{"formula": "cubic WAl", "sg": "Fd-3m", "xc": "HSE12", "remark": "without LO-TO splitting", "highest-frequency Γ mode without LO–TO splitting [cm^-1]": 364}
{"formula": "tetragonal BaAg2As2", "sg": "I4/mmm", "case": "cell parameters taken from BaAg2Si2", "xc": "HSE06", "remark": "without LO-TO splitting", "highest-frequency Γ mode without LO–TO splitting [cm^-1]": 258}
{"formula": "orthorhombic Ba2GeO4", "sg": "Ama2", "xc": "rigid-ion Morse (force field)", "remark": "without LO-TO splitting", "highest-frequency Γ mode without LO–TO splitting [cm^-1]": 874}
{"formula": "cubic CoGaSn", "sg": "F-43m", "xc": "r2SCAN", "remark": "without LO-TO splitting", "highest-frequency Γ mode without LO–TO splitting [cm^-1]": 209}
{"formula": "trigonal BaHfV2O8", "sg": "P-3m1", "xc": "PET-OMat-S (machine-learned potential)", "remark": "without LO-TO splitting", "highest-frequency Γ mode without LO–TO splitting [cm^-1]": 951}
{"formula": "rhombohedral ordered BaTe0.25Se0.75", "sg": "R-3m", "xc": "PBEsol", "remark": "without LO-TO splitting", "highest-frequency Γ mode without LO–TO splitting [cm^-1]": 156}
{"formula": "InP", "case": "(110) in-plane biaxial strain of +1%", "measured": "unstrained InP (zinc blende, F-43m): highest zone-centre phonon = 302 cm⁻¹ (confocal micro-Raman)", "xc": "PBEsol", "remark": "without LO-TO splitting", "highest-frequency Γ mode without LO–TO splitting [cm^-1]": 292}
{"formula": "tetragonal PbSe2", "sg": "P42/mnm", "xc": "r2SCAN", "remark": "without LO-TO splitting", "highest-frequency Γ mode without LO–TO splitting [cm^-1]": 166}
{"formula": "MgCd4Se5", "sg": "R3m", "case": "-1.2% biaxial strain in the (0001) plane", "xc": "PET-OMAD-S (machine-learned potential)", "remark": "without LO-TO splitting", "highest-frequency Γ mode without LO–TO splitting [cm^-1]": 296}
{"formula": "Pd5Cd", "sg": "P4/mmm", "xc": "HSE06", "remark": "without LO-TO splitting", "highest-frequency Γ mode without LO–TO splitting [cm^-1]": 206}
{"formula": "Au5Ag", "sg": "P-62m", "case": "+2.25% shear strain between [0001] and [11-20]", "xc": "EAM (force field)", "remark": "without LO-TO splitting", "highest-frequency Γ mode without LO–TO splitting [cm^-1]": 140}
{"formula": "HfRhNiZn", "sg": "I-4m2", "xc": "HSE06", "remark": "without LO-TO splitting", "highest-frequency Γ mode without LO–TO splitting [cm^-1]": 198}